At the HSE06 level, Se2Te4W3 in No. 187 shows a computed band gap Eg of 0.8 eV. At the PET-OMat-S (machine-learned potential) level, AlCoMn in No. 107 (remark: doubtful: it relaxed to a cell whose proportions differ from the given one's by over 8%) shows a Hill shear modulus of 67.40 GPa, an aggregate Young's modulus Y (VRH) of 172.3 GPa, a single-crystal elastic constant C11 of 172.9 GPa, a single-crystal elastic constant C12 of 98.78 GPa, a single-crystal elastic constant C13 of 111.7 GPa and a single-crystal elastic constant C33 of 177.7 GPa. According to PET-OMAD-S+D3(BJ) (machine-learned potential), Sb2Se2Te in No. 160 (applied [11-20]–[0001] shear of +2.4%) has a strain energy of 1.692 meV/atom and a shear stress of 0.862 GPa. According to PET-OMat-S+D3(BJ) (machine-learned potential), wurtzite-stannite Cu2S4SnZn has a volume of 20 Å³ per atom. Measurements on Cu2S4SnZn (I-4) find a volume of 20.02 Å³/atom (293 K, diffraction). At the HISS level, AlFeRu2 in No. 225 (-0.8% (110) biaxial strain) (remark: not the ground state) shows a N(E) within ~0.2 eV of EF of 0.497 states/eV per atom, a spin polarization P close to the Fermi level of 3.21 % and a maximum local spin moment of 3.470 μ_B. According to MACE-MPA-0 (machine-learned potential), Fe2Ga4Sc in No. 139 has a lowest optical phonon frequency at Γ (imaginary shown as negative) of 94.21 cm^-1. According to PBEsol+SOC, FeRh4Si2 in No. 166 has a N(E) within ~0.2 eV of EF of 0.406 states/eV per atom, a maximum local spin moment of 3.028 μ_B and a maximum on-site orbital magnetic moment (absolute value) of 0.068 μ_B. According to PBEsol, Fe7Mn in No. 65 has a mass density of 8.575 g/cm3, an avg. NN distance rNN of 2.406 angstrom, a lattice constant a of 2.778 angstrom, a unit-cell parameter b of 3.930 angstrom, a c of 15.82 angstrom and an avg. NN distance at the Mn site (8 neighbors) of 2.407 angstrom. According to PET-OMAD-S (machine-learned potential), Pd6SbTl in No. 123 has a Hill shear modulus of 53.33 GPa, an aggregate Young's modulus Y (VRH) of 144.1 GPa, a single-crystal elastic constant C11 of 238.5 GPa, a single-crystal elastic constant C12 of 111.8 GPa, a single-crystal elastic constant C13 of 134.0 GPa and a single-crystal elastic constant C33 of 217.3 GPa. According to PBEsol, KS2Y in No. 194 has a volume of 25 Å³ per atom. When KS2Y (R-3m) is measured, the volume is 25.54 Å³/atom (293 K, diffraction). At the PBEsol level, Al3Ca3Ge2NbO14 in No. 150 (constrained to the Ca3Al3Si2NbO14 lattice) (remark: doubtful) shows a hole eff. mass (directional harmonic avg.) of 2.382 m0. At the HSE06 level, Co2GePtSi2 in No. 38 shows a formation energy per atom of -0.1 eV atom⁻¹. According to r2SCAN, VAu2 in Cmcm has a computed band gap Eg of 0.0 eV. According to LDA, C32H26P2O4 in No. 2 (remark: doubtful: it includes the strain energy of another functional's geometry) has a formation energy per atom of -0.2 eV atom⁻¹. According to PBEsol, Rh4PdNi in Amm2 (on the lattice of Co4PdNi) has a N(E) within ~0.2 eV of EF of 1.460 states/eV per atom. At the PBEsol level, B2Fe in No. 191 shows a volume of 7 Å³ per atom. When it is measured, the volume is 8.12 Å³/atom (diffraction). According to WC, BaO4Pb3 in No. 190 has a volume of 20 Å³ per atom. At the LDA+U level, Cs2UO2Cl4 in C2/m (+2.25% biaxial strain in the (001) plane, other dimensions held) shows a strain energy of 3.567 meV/atom and an average in-plane stress (tensile positive) of 0.897 GPa. At the r2SCAN level, ScSi2 in No. 63 shows a formation energy per atom of -0.5 eV atom⁻¹. According to PBEsol, ordered In0.8Al0.2P0.8Sb0.2 in No. 44 (under an applied pressure of 4 GPa) has an electron effective mass m* of 0.09 m0. According to HSE06, cubic S2Ti (uniaxial strain ε = -2.4% along [001]) has a computed band gap Eg of 0.2 eV. Experimentally, unstrained S2Ti (C6, P-3m1) has an optical gap of 0.7 eV (298 K, Ti1+xS2, x near 0). At the rVV10 level, Te8TiV3 in No. 166 (uud spin arrangement) shows a N(E) within ~0.4 eV of EF of 0.769 states/eV per atom, a spin polarization P close to the Fermi level of 14.78 %, a maximum local spin moment of 1.296 μ_B and an energy relative to the ferromagnetically initialized solution of 18.44 meV per V atom. At the MS-PBEl level, EuCo4As3 in P4/mmm (on the lattice of EuCo4P3) shows a N(E) within ~0.2 eV of EF of 0.489 states/eV per atom, a spin polarization P close to the Fermi level of 15.14 % and a maximum local spin moment of 6.522 μ_B. According to PBEsol, 15R-ZnS in R3m (+1.5% uniaxial strain along [0001], other dimensions held) has a hole eff. mass (directional harmonic avg.) of 0.420 m0, a strain energy of 1.722 meV/atom and a tension-positive uniaxial stress of 2.174 GPa. Measurements on unstrained ZnS (phase not stated) find a hole mass of 0.58 m_e. At the mBJ level, ordered Al0.8Ga0.2N in No. 82 shows a hole eff. mass (directional harmonic avg.) of 0.730 m0. At the LDA level, CH4 in No. 217 (under an applied pressure of 0.5 GPa) (remark: doubtful: the pseudopotential, basis or grid may have caused an error) shows a lowest optical phonon frequency at Γ (imaginary shown as negative) of 240.2 cm^-1. At the PBEsol level, Ba2CuO3 in No. 71 (uniaxial strain ε = +1.2% along [010]) shows a computed band gap Eg of 0.0 eV. According to PBEsol, SnSi6C3Ge4 in Cm (-1.5% uniaxial strain along [100]) has a 589 nm reflectivity of 51.35 %, a RI at 589 nm of 4.271, a k (589 nm) of 2.709, a RI at 193 nm of 1.374 and a k (193 nm) of 2.462. At the PBEsol level, Fe3Pt8 in C2/m shows a volume of 14 Å³ per atom. At the AM05 level, CaIn2Te4 in I422 shows a computed lowest direct band-gap energy E_dir of 0.824 eV. According to HSE06, Ag2GeS3 in Cc has a computed band gap Eg of 1.4 eV. Experiment gives Ag2GeS3 (Cmc21) a band gap of 2.04 eV (powder, UV-vis diffuse reflectance). According to WC, CoRu2Au in P4/mmm (remark: doubtful: it includes the strain energy of another functional's geometry) has a formation energy per atom of 0.3 eV atom⁻¹.